First-principles data

In experiments on ZnO (P63mc), the volume is 11.90 Å³/atom (293 K, diffraction). According to HSE, zincite (zinc(II) oxide) has a mean atomic volume of 11.9 A^3/atom.
In the lab, V2O5 (Pmmn) shows a static permittivity of 13.84. According to r2SCAN+rVV10, vanadium(V) oxide in C2/c, no. 15 has an ε_s of 98.1.
According to r2SCAN+rVV10 with independent particles and HSE06's gap, InSn2Cl5 in I4/mcm has an IPA optical dielectric constant of 5.03, an Abbe value of 13.5, a polarization-dependent absorption edge shift of 0.09 eV and an abs. coeff. (589 nm) of 0.00 per μm.
According to r²SCAN, VSbO5 in Cmcm has a formation energy per atom of -1.96 eV atom⁻¹.
According to PET-OMat, Reuss's bound at 300 K (on a structure that the potential relaxed and DFT didn't), Hf₆OsSb₂ in P6̄2m, no. 189 has a K_R (300 K, MLIP) of 110 GPa.
At the r2SCAN+rVV10 level, Be₂AlAsSe₂ in Pmn2₁, no. 31 shows a mean atomic volume of 19.0 A^3/atom.
At the HSE level, Na₂TiMoO₆ in P1̄, no. 2 shows a computed bandgap energy of 4.39 eV.
At the r2SCAN, from the Fermi surface level, D019 Fe₃Sn in P6₃/mmc, no. 194 shows an average plasma frequency ω_p of 5.13 eV.
At the r²SCAN level, KLu₂F₇ in Cmmm, no. 65 shows a mean atomic volume of 16.1 A^3/atom.
At the r2SCAN+rVV10 level, Sr₃SnTe₄ in Fmm2, no. 42 shows a density ρ of 5.10 g/cm³ and a cohesive energy per atom of 3.99 eV atom⁻¹.
Experiment gives MoN (hexagonal) a density of 9.18 g/cm³ (theoretical (full) density). According to r²SCAN, MoN in Pm-3m has a density ρ of 7.98 g/cm³, a cohesive energy per atom of 5.65 eV atom⁻¹ and a Fermi-level density of states of 0.384 per eV per atom.
At the PBEsol, for the best-conducting or the mean polarisation level, BaCd2In2 in I4/mmm (wavelength: 300, thickness: 10) shows a lowest plasmon resonance energy (max-conductivity or avg. polarization) of 9.34 eV.
At the isotropic Eliashberg theory in r2SCAN level, Nb₂CSe₂ in P3̄m1, no. 164 shows a superconducting transition temperature from isotropic Eliashberg theory of 0.3 K.
At the r2SCAN, for the best-conducting or the mean polarisation level, KAu₂Sn₂ in P4/nmm, no. 129 shows a lowest plasmon resonance energy (max-conductivity or avg. polarization) of 10.39 eV.
According to r²SCAN, KRh₂P₂ in I4/mmm, no. 139 has a mean Rh 3d5/2 core-level shift due to screening of 0.29 eV.
At the r2SCAN+rVV10 level, Ba₂S₃ in Ibam, no. 72 shows a computed E_P at the smallest direct gap of 0.00 eV.
According to HSE, AlRhO₃ in P6₃/mmc, no. 194 has a computed smallest direct gap of 3.85 eV.
According to LDA, LiSbTe in F-43m has a formation energy per atom of -0.26 eV atom⁻¹.
According to r2SCAN+rVV10, BaCuP in P2₁3, no. 198 has a m_h* along the heaviest direction of 1.18 mₑ, a separation ΔE between the top valence band and the next lower band at the hole band edge of 0.00 eV, a minimum interband spacing to the next-higher band over near-edge electron states of 0.00 eV, a smallest energy separation to the next band among states near the valence band maximum of 0.00 eV and a complexity factor N_v*K* for holes of 10.9.
At the r²SCAN level, Mg2InB3 in C2/m shows a mean atomic volume of 13.0 A^3/atom.
According to r2SCAN+rVV10, Pb₃SnS₃I₂ in P3m1, no. 156 has a magnetic moment per atom of 0.00 μB/atom.
At the r2SCAN+rVV10 level, Al(N₃)Cl₂ in P1̄, no. 2 (remark: without LO-TO splitting) shows an ω_max(Γ) of 2301 cm⁻¹.
At the r²SCAN level, RbZnSF in P63mc shows a formation energy per atom of -1.89 eV atom⁻¹.
According to PBEsol with the coupling to phonons, Pa₂O₂N in P3̄m1, no. 164 has a γ of 12.71 mJ/(mol K²).